DFT results

Formula, Symmetry, Functional, Remark, Atomic volume [A^3/atom], experimental value
Co2FeIn, Immm, MACE-MPA-0 (machine-learned potential), -, 13.4, Co2FeIn (Fm-3m): volume = 11.67 Å³/atom (diffraction)
HfSnS4, Imma, GGA-PBEsol, -, 22.8, -
BaGe7As12, R-3, SevenNet-l3i5 (machine-learned potential), -, 25.6, -
Sn3Au6In2Sr4Ge5, Fmm2, PET-OMAD-S (machine-learned potential), -, 22.9, -
SrY3Au4Al4, Pm, MACE-MPA-0 (machine-learned potential), -, 21.8, -
Ag2SiO3, Pmmn, r²SCAN, -, 12.8, Ag2SiO3 (P212121): volume = 13.35 Å³/atom (diffraction)
Ti3ZrHf4O4, Cm, r²SCAN, -, 14.2, -
Sn3PbHgSe5, Cm, r²SCAN, "doubtful: the cells may differ in a second way, such as a distortion that only some of them made, so their differences needn't come from the stated change", 27.4, -
ScSCl, Pmmn, rev-vdW-DF2, -, 22.9, -
Nb4W3, Cm, r²SCAN, -, 17.0, -
Sc2O, I4_1/amd, r²SCAN, -, 15.5, -
TaAu4, I4/mmm, EAM (force field), doubtful: it relaxed to a cell whose proportions differ from the given one's by over 8%, 17.4, -
AlKS2, C2/c, HSE, -, 27.5, -
Lu2Te3, R-3, HSE, -, 34.3, -
In2Ag2SSe3, C2, HSE, -, 27.3, -
RuCuNiPt, Imm2, r²SCAN, -, 12.8, -
Ti3Si2Ge4, C2, PET-MAD-S 1.6 (machine-learned potential), -, 15.2, -
double perovskite TiNd2MgO6, -, rigid-ion Morse (force field), -, 12.3, -
AgZnCuY3, I4/mmm, r2SCAN+D3(BJ), -, 22.0, -
Sn4Pb4Se2TeS5, Immm, PET-OMAD-S (machine-learned potential), -, 26.4, -
Mo5Nb, C2/m, GGA-PBEsol, -, 15.6, -
Ti2N2O, Cmc2_1, r²SCAN, -, 16.4, -
Ga4AlMn3Co8, Pm-3m, SevenNet-0 (machine-learned potential), -, 11.8, -
SrNbNO2, I4cm, r²SCAN, -, 13.4, -
GeSi2, I4_1/amd, GGA-PBEsol, -, 20.8, -
CaRhO3, Cmcm, GGA-PBEsol, -, 11.0, -
Pt2La3Ge2, Immm, HSE, -, 25.4, -
Au3Cu2In, Cmmm, MACE-MPA-0 (machine-learned potential), -, 16.8, -
CrTaHfN3, C2/m, MACE-MPA-0 (machine-learned potential), -, 10.4, -
AgSbH6, Fm-3m, GGA-PBEsol, -, 12.7, -
Fe6Nb7, R-3m, MEAM (force field), -, 15.0, -
GaAl2In5Ba2, P-4m2, GGA-PBEsol, -, 26.5, -